Task: estimate the SevenNet-l3i5 (machine-learned potential) result for GdLuO3 [Pnma].
Answer: volume 13.9 Å³/atom

Measurements on SrZrO3 (Pnma) find a volume of 13.79 Å³/atom (diffraction).
Task: estimate the GGA-PBE result for cubic SrZrO₃ [No. 221].
Answer: volume 14.5 Å³/atom

Q: What does GGA-PBE give for Rb₂CdI₃Cl [No. 71]?
A: The volume is 43.8 Å³/atom.

Task: estimate the GGA-PBEsol result for ZrVSe4 [Pc].
Answer: volume 21.2 Å³/atom

Q: What does GGA-PBE give for GeSeS [No. 9]?
A: The volume is 31.7 Å³/atom.

Q: What does PBE+D3(BJ) give for Sb2GaP2As [Cm]?
A: The volume is 26.7 Å³/atom.

When TiN (Fm-3m) is measured, the volume is 9.49 Å³/atom (diffraction).
Q: What does SevenNet-0 (machine-learned potential) give for rock-salt TiN?
A: The volume is 9.6 Å³/atom.

Experiment gives ZrBr (R-3m) a volume of 24.86 Å³/atom (diffraction).
Q: What does rev-vdW-DF2 give for zirconium bromide (ZrBr) [No. 166]?
A: The volume is 25.2 Å³/atom.

Task: estimate the MACE-MPA-0 (machine-learned potential) result for intermetallic AgCu [No. 12].
Answer: volume 15.1 Å³/atom

Task: estimate the r²SCAN result for lanthanum zinc tin germanide (La₂Zn₆Sn₂Ge) [No. 38].
Answer: volume 21.0 Å³/atom

As measured, Ti (P63/mmc) has a volume of 17.66 Å³/atom (diffraction).
Task: estimate the r²SCAN result for hcp Ti.
Answer: volume 17.3 Å³/atom

In experiments on GeBi2Te4 (R-3m), the volume is 29.61 Å³/atom (diffraction).
Q: What does rVV10 give for GeBi₂Te₄ [No. 166]?
A: The volume is 33.9 Å³/atom.

Q: What does PET-OMat-S (machine-learned potential) give for Al₂AsN [No. 115]?
A: The volume is 16.0 Å³/atom.

Task: estimate the TPSS result for Ge₂TeS [No. 123].
Answer: volume 23.8 Å³/atom

Q: What does PET-MAD-S 1.6 (machine-learned potential) give for Sn2Sb2Te5 [Cm]?
A: The volume is 34.0 Å³/atom.

Q: What does PET-OMat-S (machine-learned potential) give for HfMoFe4 [P63mc]?
A: The volume is 13.0 Å³/atom.

Task: estimate the PET-OMat-S (machine-learned potential) result for GaAl₃B₂AsP₅ [No. 8].
Answer: volume 17.9 Å³/atom

Q: What does GGA-PBE give for AlGaN2 [P3m1]?
A: The volume is 11.2 Å³/atom.

Task: estimate the GGA-PBEsol result for scandium indium gallium oxide (ScInGa₂O₆) [No. 146].
Answer: volume 10.9 Å³/atom

Task: estimate the GGA-PBEsol result for CoNiAsSb [No. 156].
Answer: volume 15.1 Å³/atom

Q: What does GGA-PBEsol give for magnesium zinc oxide (Mg₃Zn₂O₅) [No. 139]?
A: The volume is 9.5 Å³/atom.

Q: What does GGA-PBEsol give for Ca2Mg2CdO5 [Immm]?
A: The volume is 11.8 Å³/atom.

Experimentally, NaRuO2 (R-3m) has a volume of 10.84 Å³/atom (diffraction).
Q: What does GGA-PBE give for sodium ruthenium oxide (NaRuO₂) [No. 166]?
A: The volume is 11.1 Å³/atom.

Q: What does PET-OMAD-S (machine-learned potential) give for intermetallic ScHf₃ [No. 194]?
A: The volume is 21.8 Å³/atom.

Task: estimate the MACE-MPA-0 (machine-learned potential) result for Y₂HfSiO₇ [No. 8].
Answer: volume 14.9 Å³/atom

Task: estimate the SevenNet-l3i5+D3(BJ) (machine-learned potential) result for gallium aluminum oxide (GaAlO₃) [No. 161].
Answer: volume 9.2 Å³/atom

Task: estimate the PET-OMat-S (machine-learned potential) result for platinum nickel silicide (PtNiSi) [No. 216].
Answer: volume 14.1 Å³/atom

When VNi2 (Immm) is measured, the volume is 11.57 Å³/atom (diffraction).
Task: estimate the PET-MAD-S 1.6 (machine-learned potential) result for Pt2Mo-type VNi₂.
Answer: volume 11.1 Å³/atom

Task: estimate the PET-MAD-S 1.6 (machine-learned potential) result for In4Al4P4SbAs3 [R3m].
Answer: volume 25.1 Å³/atom

Task: estimate the LDA result for rubidium lanthanum silicide (RbLaSi₄) [No. 20].
Answer: volume 22.7 Å³/atom

In experiments on ZnF2 (P42/mnm), the volume is 11.56 Å³/atom (diffraction).
Task: estimate the GGA-PBEsol result for rutile ZnF₂.
Answer: volume 11.7 Å³/atom

Q: What does PET-OMat-S (machine-learned potential) give for Ge3Sn2SiN8 [Pm]?
A: The volume is 13.7 Å³/atom.